DFT results

InSc6YN8 (Cmmm), neutral antisite In on the Sc sublattice (site 2 of 3), calculated in a cell of 32 atoms | HSE | calculated width of the largest electronic gap close to EF: 1.689 eV | calculated electronic gap between occupied and empty levels: 1.689 eV
Zn4SeTe3 (R3m), neutral Zn vacancy (site 4 of 4), calculated in a cell of 32 atoms | PBE+D3 | calculated width of the largest electronic gap close to EF: 0.772 eV | calculated electronic gap between occupied and empty levels: 0.000 eV
CdZnSSe (P3m1), Te substituting for S, 1 in 9 | r²SCAN | calculated width of the largest electronic gap close to EF: 1.190 eV | calculated electronic gap between occupied and empty levels: 1.190 eV [measured: Cd0.5Zn0.5S0.5Se0.5 (wurtzite, P63mc): band gap = 2.45 eV (film, 300 K, optical transmission)]
AlScY2N4 (R-3m), substitutional C on the N site (next to 3 Al and 3 Y), site fraction 1/16 | r2SCAN0 | calculated width of the largest electronic gap close to EF: 1.897 eV | calculated electronic gap between occupied and empty levels: 1.897 eV | total magnetization of the cell: 1 μ_B | maximum spin magnetic moment on a single atom: 0.475 μ_B
3R-copper(I) aluminate, substitutional Cd on the Al site, site fraction 1/7 | HSE | calculated width of the largest electronic gap close to EF: 2.493 eV | calculated electronic gap between occupied and empty levels: 0.000 eV | total magnetization of the cell: 1 μ_B | maximum spin magnetic moment on a single atom: 0.181 μ_B
HfTiGe2Te8 (Cm), neutral Te vacancy (site 1 of 8), 36-atom cell | LDA | calculated width of the largest electronic gap close to EF: 0.286 eV | calculated electronic gap between occupied and empty levels: 0.286 eV
NbTaY2O8 (C2), substitutional N on the O site (site 2 of 4), with 6.25% nitrogen | HSE06@PBE | calculated width of the largest electronic gap close to EF: 2.967 eV | calculated electronic gap between occupied and empty levels: 2.002 eV | total magnetization of the cell: 1 μ_B | maximum spin magnetic moment on a single atom: 0.241 μ_B
strontium nitride chloride (R-3m), substitutional C on the N site, biaxial ε∥ = +1% on (0001), doping level 1/7 | HSE06@PBE (remark: doubtful) | calculated width of the largest electronic gap close to EF: 1.368 eV